DFT results

Compound, Symmetry, Case, Functional, Remark, Result, expt.
Y₂O₂(SO₄), "C2/c, monoclinic", -, DD-r²SCANH with spin-orbit coupling, -, calculated band gap 8.5 eV, -
CdZn₃O₄, "Pmn2₁, orthorhombic", -, an optimally tuned hybrid with spin-orbit coupling, -, calculated band gap 2.5 eV, "CdZn3O4 (alloy, P63mc): band gap = 2.46 eV (film, near-band-edge luminescence)"
Zr₂N₂Po, "P4₂/nmc, tetragonal", -, r²SCANh, -, calculated direct gap E_g^dir 1.19 eV; calculated band gap in the presence of spin-orbit coupling 0.58 eV; mass density 6.90 g/cm3; energy above the convex hull of competing phases 19 meV/atom, -
Ho₂Sc₃Se₆, "C2/m, monoclinic", -, r²SCAN, 4f moments left out, net magnetization 0.0 μ_B/atom, -
Pb(SO₄)F₂, "P2₁/c, monoclinic", -, r²SCAN+rVV10, -, mass density 5.41 g/cm3; energy above the convex hull of competing phases 131 meV/atom; atomization energy per atom 3.92 eV per atom, -
ZnSc2Ga2O7, P3m1, -, r²SCAN, -, ΔE_f -2.7 eV per atom, -
Ni₂₀Sn₃B₆, "Fm3̄m, cubic", Cᵢ, r²SCAN, -, difference in total cell magnetic moment (with minus without one interstitial C atom) 0.00 μ_B, -
HgIn2Se4, I-42m, "neutral In vacancy, In-rich", r²SCAN+rVV10, -, ΔE_f 4.0 eV, -
Rb₂In₂Te₃Se(313) surface, "Fmm2, orthorhombic", -, r²SCAN+rVV10, -, surface energy per unit area 0.4 J m-2, -
Zn₂₀Ge₂Si₁₈AsN₃₉, "P1, triclinic", "neutral v_Zn, under zinc-rich conditions", r²SCAN, -, ΔE_f 1.8 eV, -
SrHf₂N₃(011̄2) surface, "P3̄m1, trigonal", -, r²SCAN, -, surface energy per unit area 1.2 J m-2, -
BaHgCd₂GeS₆, "Cc, monoclinic", -, HSE06, -, calculated direct gap E_g^dir 2.73 eV; calculated band gap in the presence of spin-orbit coupling 2.72 eV; mass density 4.63 g/cm3; energy above the convex hull of competing phases 44 meV/atom, -
SrHg₂In, "Fm3̄m, cubic", -, r²SCAN+rVV10, -, net magnetization 0.0 μ_B/atom, -
NaNi₃₀Zn₂₀InGe₄(001) surface, "C2/m, monoclinic", -, RPBE, -, O adsorption energy (RPBE) 0.23 eV; DFT-RPBE CO adsorption energy -1.31 eV; RPBE ΔΔE_ads (O − CO) 1.54 eV, -
BaTbCuSeS₂, "Pnma, orthorhombic", -, HSE06, -, mean atomic volume 24 Å³/atom, -
Lu₃Zr₄Pd₄, "I4/mmm, tetragonal", -, r²SCAN, -, shear elastic modulus 43 GPa; modulus of elasticity in tension 114 GPa, -